Computed values

Within PET-OMAD-S (machine-learned potential), TiHgS2 (space group #166) (remark: without LO-TO splitting) is found to have a maximum zone-center phonon frequency (no LO-TO splitting) of 395 cm⁻¹. Within SCAN, NbMo3Se5Te3 (space group #156) is found to have a magnetic moment of 0.07 Bohr magnetons per atom. Within DD-RSH-CAM, Ca2Ti2SnO8 (space group #12) (-3% uniaxial strain along [001]) is found to have a calculated bandgap of 6.55 eV. Experimentally, GaAlO3 (alloy, R-3c) has a band gap of 6.45 eV (film, XPS energy-loss onset). Within DFT-HSE06, GaAlO3 (space group R3m) is found to have a calculated Eg (direct) of 4.795 eV. Within DFT-PBEsol, TiRuNi3Co3 (space group #38) (on the lattice of TiRuNi3Al3) is found to have a calculated bandgap of 0.00 eV. Mn2Fe5Ga (space group #139) was studied in DFT-PBEsol (remark: doubtful), where its magnetic moment equals 1.27 Bohr magnetons per atom. Within PET-OMat-S (machine-learned potential), NpSn3 (space group Pm-3m) (+1.5% biaxial strain in the (001) plane) is found to have a strain energy of 0.658 meV atom⁻¹ and an average in-plane normal stress (+ tensile, − compressive) of 0.418 GPa. RbKMnF6 (space group #216) (spins parallel) was studied in WC, where its max. atomic spin moment ms equals 2.374 μ_B. Within DFT-PBEsol, YCrFeCoC (space group Pmmm) (-1.5% biaxial strain in the (001) plane) is found to have a lattice parameter a of 3.829 Å, a lattice constant b of 3.834 Å, a c-axis lattice parameter of 4.002 Å, a D_calc of 7.567 g cm⁻³, an average nearest-neighbor distance of 2.091 Å and a min. C–1NN distance of 1.915 Å. Within DFT-PBEsol, Ta5Mo3 (space group #123) (remark: doubtful: it relaxed to a cell whose proportions differ from the given one's by over 8%) is found to have a calculated bandgap of 0.00 eV. Within r2SCAN-L, NaRhS2 (space group #164) is found to have a me* of 0.43 mₑ. Within r2SCAN+D3(BJ), C16H8Br2As2O2 (space group #14) (remark: doubtful: the cells may differ in a second way, such as a distortion that only some of them made, so their differences needn't come from the stated change) is found to have a mean atomic volume of 12.0 Å³/atom. Within HSE06+D3, TlInCl6 (space group #5) (-2.4% biaxial strain in the (001) plane) is found to have a calculated Eg (direct) of 3.939 eV, a strain energy of 5.620 meV atom⁻¹ and an average in-plane normal stress (+ tensile, − compressive) of -1.335 GPa. CoIrGeSi3 (space group #160) was studied in DFT-PBEsol, where its K0 equals 169 GPa. Within PET-MAD-S 1.6+D3(BJ) (machine-learned potential), C5H5Br3GaN (space group #14) is found to have a K0 of 9 GPa. Within DFT-HSE06, YGaCl6 (space group #148) is found to have a K0 of 24 GPa. Pb4CdS2Se3 (space group #160) (at 4 GPa) was studied in DFT-PBEsol, where its calculated Eg (direct) equals 0.209 eV. Within DFT-HSE06, In2Al4N5Sb (space group P3m1) is found to have a DOS near EF (about ±0.4 eV) of 0.066 states/eV per atom. Within DFT-r2SCAN, V2MoGe (space group #40) (on the lattice of V2MoSi) is found to have a DOS near EF (about ±0.2 eV) of 0.556 states/eV per atom. Within r2SCAN+SOC, ordered RhAl0.625Ga0.375 (space group #1) (P1 order with 50% unlike pairs) (remark: doubtful: it includes the strain energy of another functional's geometry) is found to have an energy relative to the P1 ordering with 58% unlike pairs of -0.729 meV atom⁻¹. Within AM05+SOC, SrLaRu2Pb2 (space group #99) (on the lattice of SrLaRu2Ge2) is found to have a DOS near EF (about ±0.2 eV) of 0.941 states/eV per atom. Within rev-vdW-DF2, LuSe5 (space group #63) (+3% biaxial strain in the (010) plane) is found to have a calculated bandgap of 0.00 eV. Au4Ga3P3 (space group #156) was studied in revTPSS, where its DOS near EF (about ±0.2 eV) equals 0.330 states/eV per atom. Within TASK, SnGe3Se3Te (space group #38) (+2% biaxial strain in the (100) plane) is found to have a strong-absorption edge at α = 10 × 10⁴ cm⁻¹ of 1.187 eV, a R(589 nm) of 59.87 %, a real part of the complex refractive index at 589 nm of 5.434, a k (589 nm) of 3.574, a real part of the complex refractive index at 193 nm of 1.009 and a k (193 nm) of 1.868. Sr2Ca2AsBiO (space group #107) was studied in DFT-PBEsol, where its me* equals 0.18 mₑ. CoNiPt2 (space group #2) was studied in HSEsol, where its calculated bandgap equals 0.00 eV. Within BLYP, Ba2RhZnSe6 (space group #225) is found to have a spin polarization near the Fermi level of -16.84 % and a max. atomic spin moment ms of 0.487 μ_B. In the lab, BiBr3 (C2/m) shows a volume of 36.37 Å³/atom (diffraction). BiBr3 (space group #148) was studied in r2SCAN+D3(BJ), where its mean atomic volume equals 35.6 Å³/atom. BeCd3Zn6S10 (space group #6) was studied in OFR2, where its direction-averaged hole mass mh (harmonic mean) equals 0.583 mₑ. Nb3Si5C8 (space group P3m1) was studied in SCAN, where its calculated bandgap equals 0.00 eV. Within DFT-HSE06, LaNiO2 (space group #123) (at 10 GPa) is found to have a mean atomic volume of 12.4 Å³/atom. Experimentally, CdO (Fm-3m) at ambient pressure has a volume of 12.94 Å³/atom (diffraction). Within PET-OMAD-S (machine-learned potential), CdO (space group Pm-3m) (at 3 GPa) is found to have a mean atomic volume of 11.8 Å³/atom.